K3AuBr2 (Immm) by HSE06 -> compression modulus 13 GPa
ordered Cd0.8Zn0.2Te (I-4) by HSE06 -> unit-cell edge length a 10.24 angstrom, c 6.482 angstrom, crystal density 5.638 g/cm^3, nearest-neighbor distance averaged over all atoms 2.754 angstrom, closest atom–atom distance 2.675 angstrom
BaSn2F5I (Pmma), neutral V_Ba defect, 36-atom cell by AM05 (remark: doubtful: the moment doesn't fit the electron count, so bands are partly filled on this k-mesh) -> net spin magnetisation per cell 1.021 μ_B, largest atomic spin magnetic moment 0.197 μ_B
Ru4Zn2SnGe (P4/mmm), Pb substituting for Sn, 1 in 4 by HSE06 -> density of electronic states g(E) within roughly 0.4 eV on either side of the Fermi level 0.715 states/eV per atom
ordered Ga0.4Al0.6As0.2Sb0.8(010) surface (Cm), 8.6 Å film by rMS-RPBEl (remark: doubtful: it includes the strain energy of another functional's geometry) -> surface energy 0.5 J m⁻²
PtCu2Al(010) surface (C2/m), 8.3 Å film by PBEsol (remark: doubtful) -> density of electronic states g(E) within roughly 0.2 eV on either side of the Fermi level 0.398 states/eV per atom
Ag2In2TeS3 (C2) by PBEsol (remark: doubtful: the gap is so narrow that the bands may be inverted) -> hole effective mass (harmonic mean over directions) 0.115 m_e
CaAg2GaS4 (I-42m), (100) surface, 16.9 Å film by MACE-MPA-0 (machine-learned potential) -> surface energy 0.2 J m⁻²
SnS2 (R-3m), Ge substituting for Sn (site 1 of 2), 1 in 12 by HSE06 (remark: doubtful: it includes the strain energy of another functional's geometry) -> substitution energy E_sub 0.9 eV
zirconium monosulfide (ZrS) (I4_1md) by GFN1-xTB (tight binding) -> average volume per atom 20 Å³/atom [observed: ZrS (P4/nmm): volume = 19.88 Å³/atom (diffraction)]
Cs2BiCl5 (I4mm), neutral V_Bi defect, 32-atom cell, from the pure elements by HSE06 -> formation energy 5.4 eV
VIr3 (Pm-3m), Zr_V defect, 25% Zr by rVV10 -> density of electronic states g(E) within roughly 0.4 eV on either side of the Fermi level 0.632 states/eV per atom